Computed values

Task: estimate the DFT-HSE06 result for GaSCl (Pnnm, no. 58).
Answer: computed band gap 4.33 eV

Task: estimate the HSE06+D3 result for InTeI (Pca21).
Answer: computed band gap 2.48 eV

Q: What does rev-vdW-DF2 give for Sb<sub>4</sub>Te<sub>3</sub> (R-3m, no. 166)?
A: The computed band gap is 0.00 eV.

Task: estimate the DD-r²SCANH with spin-orbit coupling result for RbMo₂SbO₈ (Cc).
Answer: computed band gap 3.62 eV

Q: What does evGW0 give for InTiTaO<sub>6</sub> (P2<sub>1</sub>/c, no. 14)?
A: The computed band gap is 5.59 eV.

Q: What does DFT-r2SCAN give for CsLi(N<sub>3</sub>)<sub>2</sub> (I-42d, no. 122)?
A: The computed band gap is 5.00 eV.

Q: What does an optimally tuned hybrid with spin-orbit coupling give for anti-CdCl2-type caesium oxide?
A: The computed band gap is 2.63 eV.
When Cs2O (R-3m) is measured, the band gap is 2.0 eV.

Task: estimate the r²SCAN+rVV10 result for LuYTe<sub>3</sub> (R-3, no. 148).
Answer: computed band gap 1.42 eV

Q: What does r²SCAN+rVV10 give for YSb<sub>2</sub>O<sub>4</sub>I (P4/mmm, no. 123)?
A: The computed band gap is 1.11 eV.

Task: estimate the DFT-HSE06 result for KSbS2 (P21/c).
Answer: computed band gap 2.30 eV
In experiments on KSbS2 (C2/c), the band gap is 1.67 eV (polycrystal, 300 K, database entry flagged as not calculated).

Q: What does DFT-HSE06 give for LiPHF<sub>5</sub> (P4/n, no. 85)?
A: The computed band gap is 9.77 eV.

Q: What does DFT-HSE06 give for Ag<sub>3</sub>Hg<sub>2</sub>Ga<sub>3</sub>Se<sub>8</sub> (P2, no. 3)?
A: The computed band gap is 1.51 eV.

Task: estimate the r²SCAN+rVV10 result for tin (Fm-3m, no. 225).
Answer: computed band gap 0.00 eV
In experiments on Sn (α), the band gap is 0.0 eV (300 K, direct).

Q: What does DFT-r2SCAN give for defect chalcopyrite zinc gallium selenide?
A: The computed band gap is 2.04 eV.
When it is measured, the band gap is 2.2 eV (defect chalcopyrite, 298 K, approximate).

Task: estimate the DFT-r2SCAN result for Sc4Pt3 (P4/mmm).
Answer: computed band gap 0.00 eV

Q: What does DFT-HSE06 give for Cd<sub>4</sub>BeS<sub>5</sub> (I-4, no. 82)?
A: The computed band gap is 2.59 eV.